Calculated properties

formula	space group	case	functional	result	measured
CuSe (cupric selenide)	F-43m	-	r²SCAN	mean atomic volume 20.1 Å3/atom	CuSe (P63/mmc): volume 19.31 Å³/atom (diffraction)
In3AsSe6	P-1	-	G0W0 with spin-orbit coupling	calculated E_g 1.54 eV	-
NbS2Cl2	C2/m	-	optB86b-vdW	formation energy -1.20 eV per atom	-
Ba3SnO	Imma	-	r2SCAN+rVV10	net magnetic moment μ 0.00 μB per atom	-
Cs2HgBe11NiHf12Te12	P1	-	r2SCAN+rVV10	mean atomic volume 24.0 Å3/atom	-
Mg2RuSi2	C2/m	-	r²SCAN	mean atomic volume 16.8 Å3/atom	-
LiSc6RuI12	R-3	-	HSE06	calculated E_g 1.15 eV	-
Sr2BN2F	Pnma	-	an estimate of Ce³⁺'s light (r2SCAN+U ΔSCF and a learned potential's force constants, scaled to measurement)	estimated Ce³⁺ 5d–4f photoluminescence (PL) energy 2.37 eV	-
Ta4ReAu2	I4/mmm	-	r²SCAN	net magnetic moment μ 0.00 μB per atom	-
MnScHf3N5	P3m1	-	r²SCAN	net magnetic moment μ 0.00 μB per atom	-
Ti4GaAlC3	P2/m	-	r²SCAN	formation energy -0.81 eV per atom	-
AlOF (aluminum fluoride oxide)	Pnma	(101) surface	r²SCAN	surface energy σ 1.06 J/m2	-
LaTaO4	P2/c	-	an optimally tuned hybrid (PBE-based)	tuned fraction of short-range exact exchange 24.5 %; second central moment of the Wannier function used in the tuning procedure 1.14 Å²	-
Ba2Sr4Cd3Mo3O18	P-3	-	r2SCAN+rVV10, without spin-orbit coupling, averaged at 300 K, over all directions	average hole effective mass 1.33 mₑ	-
Re3As7(411) surface	Im-3m	-	r2SCAN+rVV10	surface energy σ 1.22 J/m2	-
In4GeS4(111) surface	Pa-3	-	r²SCAN	surface energy σ 0.58 J/m2	-